DFT results

Compound, Symmetry, System, Theory, Result, lab value
Cs₂CaMgP₂, "P4̄m2, No. 115", -, PET-MAD-S 1.6 (machine-learned potential), lowest optical phonon at the zone centre (negative if imaginary) 57.08 cm⁻¹; mean lattice thermal conductivity at 300 K 1.764 W/(m K); lattice thermal conductivity across the c axis at 300 K 2.135 W/(m K); lattice thermal conductivity along the c axis at 300 K 1.023 W/(m K); mean lattice thermal conductivity at 300 K with a single isotope of each element 1.778 W/(m K), -
Sr₂SnI₆, "C2/m, No. 12", +1.5% biaxial strain in the (001) plane, r²SCAN+D3(BJ), lowest optical phonon at the zone centre (negative if imaginary) 18.61 cm⁻¹, -
Nb2Ni, I4/mcm, -, HSE06, energy of formation -0.13 eV per atom, -
Zn₄SSe₃, "P3m1, No. 156", "-1.5% biaxial strain in the (0001) plane, other dimensions held", r²SCAN+SOC, "energy relative to the unstrained cell 5.154 meV/atom; mean in-plane stress, positive in tension -2.590 GPa", -
Al₃PSb₂, "P3m1, No. 156", -, LDA, volume 25.7 Å³ per atom, -
GaAlSe3, Cc, -, PET-OMAD-S (machine-learned potential), shear modulus (Hill average) 22.18 GPa; Young's modulus (Hill average) 53.69 GPa; highest zone-centre vibration of the computed cell 400.7 cm⁻¹; Poisson's ratio (Hill average) 0.210; longitudinal speed of sound in a polycrystal 3.657 km/s; transverse speed of sound in a polycrystal 2.215 km/s, -
LaHfNi₂Ge₂, "P3̄m1, No. 164", -, PBEsol, density of states within about 0.2 eV of the Fermi level 0.576 states/eV per atom; shear modulus (Hill average) 65.02 GPa; Young's modulus (Hill average) 165.5 GPa; elastic constant C11 238.0 GPa; elastic constant C12 83.19 GPa; elastic constant C13 75.96 GPa, -
Si₃C, "P3̄m1, No. 164", +2% uniaxial strain along [11-20], MEAM (force field), "energy relative to the unstrained cell 3.475 meV/atom; uniaxial stress, positive in tension 3.713 GPa", -
bcc gold, -, -, vdW-DF2, volume 20.5 Å³ per atom, Au (Fm-3m): volume 16.96 Å³/atom (diffraction)
Y₂ZrScP₂, "Immm, No. 71", +0.8% biaxial strain in the (001) plane, HSE06, volume 21.0 Å³ per atom, -
WC-type vanadium nitride, -, -, PBEsol, volume 8.3 Å³ per atom, "VN (Fm-3m): volume 8.82 Å³/atom (293 K, diffraction)"
B2 TiRu, "Pm3̄m, No. 221", -, revTPSS, density of states within about 0.4 eV of the Fermi level 0.277 states/eV per atom, -